Simulation summary

Q: What does rMS-RPBEl give for an atomically thin sheet of AlGaSe₃?
A: The theoretical widest gap near the Fermi level is 2.423 eV and the theoretical gap between filled and empty levels is 2.423 eV.

Task: estimate the r2SCAN+rVV10 result for the Ga₃NiBa(100) surface (I4mm) (slab thickness = 6.6 Å).
Answer: work function 3.35 eV

Task: estimate the optB88-vdW result for an atomically thin sheet of Hf₃Se₂ (I4/mmm) (2L).
Answer: density of states within about 0.2 eV of the Fermi level 0.317 states/eV per atom

Q: What does HSE06 give for Co₂CaBaO₅ (P4/mmm)?
A: The largest spin moment on one atom is 2.875 μB.

Q: What does LDA give for the (001) surface of HfO2 (C2/m) (8.1 Å film)?
A: The ionization energy is 8.50 eV.

Measurements on PbO2 (P42/mnm) find a formation enthalpy of -66.3 kcal/mol (298 K).
Q: What does r2SCAN give for PbO₂ (Pnma)?
A: The formation energy is -0.90 eV per atom.

Q: What does LDA give for an atomically thin sheet of CoFePI (Pmm2) (2L) (remark: doubtful)?
A: The work function is 3.24 eV.

In the lab, CuLaBaTe3 (Pnma) shows a = 11.786, b = 4.513, c = 14.71 Å (diffraction, on the paper's own axes).
Task: estimate the HSE06 result for CuLaBaTe₃ (Pnma).
Answer: lattice constant a 11.97 Å, lattice constant b 4.549 Å and lattice constant c 14.94 Å

Q: What does PET-OMat-S (machine-learned potential) give for Zr2Ti2CuAg (Pm)?
A: The energy of mixing from ZrTiAg and ZrTiCu in the I4mm structure is 22.44 meV/atom.

Q: What does PBEsol give for Au_{Ir} (site 2 of 4) in InIr₈La₃ (Cm) (sublattice concentration 1/24)?
A: The substitution energy is -0.33 eV.

Q: What does BLYP give for IrTa (Pmma)?
A: The density of states within about 0.4 eV of the Fermi level is 0.772 states/eV per atom.

Q: What does PBEsol give for the (11-20) surface of HgZnS2 (R3m) (5.9 Å film)?
A: The ionization energy is 5.83 eV.

Q: What does optB88-vdW give for the In₂Te(001) surface (C2/m) (slab thickness = 12.6 Å) (remark: doubtful)?
A: The work function is 4.41 eV.

Q: What does MACE-MPA-0 (machine-learned potential) give for Re substituting for Mn in WMn4Al (F-43m) (1 in 16)?
A: The substitution energy is 0.62 eV.

Task: estimate the PBEsol result for Rh_{Sn} in SnSrO₃ (Imma) (25% Rh doping).
Answer: net spin moment of the cell 1 μB and largest spin moment on one atom 0.522 μB

Q: What does r2SCAN give for Li substituting for Al (8-fold site) in Pd5Al3 (Pbam) (1 in 12)?
A: The density of states within about 0.4 eV of the Fermi level is 0.285 states/eV per atom.

Task: estimate the HSE06 result for the AgYSrSe₃(010) surface (P2₁/m) (slab thickness = 8.2 Å).
Answer: theoretical band gap 2.62 eV

Q: What does HSE06 give for the CuPtFe(110) surface (Imm2) (slab thickness = 8.6 Å) (remark: doubtful: it includes the strain energy of another functional's geometry)?
A: The surface energy is 1.56 J/m².

Task: estimate the r2SCAN result for Au substituting for Pt (next to 5 Ag and 3 Pt) in Sr2Pt5Ag5 (Pmmm) (1 in 10).
Answer: density of states within about 0.4 eV of the Fermi level 0.334 states/eV per atom

Q: What does HSE06+D3(BJ) give for neutral V_{S} (site 3 of 3) in Ga₄In₄S₃Se₅ (P3m1) (48-site supercell)?
A: The theoretical widest gap near the Fermi level is 1.258 eV and the theoretical gap between filled and empty levels is 1.258 eV.

Q: What does r2SCAN+D3(BJ) give for an atomically thin sheet of PtHfS₄ (C2/m) (2L)?
A: The mean distance to the nearest neighbour is 2.439 Å, the height between the outermost atoms is 8.980 Å and the mean spacing of the layers is 5.851 Å.

Task: estimate the r2SCAN+SOC result for the ZnNaRbS₂(100) surface (C2/c) (slab thickness = 10.1 Å).
Answer: theoretical smallest direct gap 2.145 eV

Experiment gives GaAs (phase not stated) a band gap of 1.43 eV (low-temperature grown).
Task: estimate the HSE06 result for wurtzite GaAs (P6₃mc).
Answer: theoretical widest gap near the Fermi level 1.356 eV and theoretical gap between filled and empty levels 1.356 eV

Q: What does HSE06 give for AlGa₄Ir (I4/mcm)?
A: The bulk modulus is 110 GPa.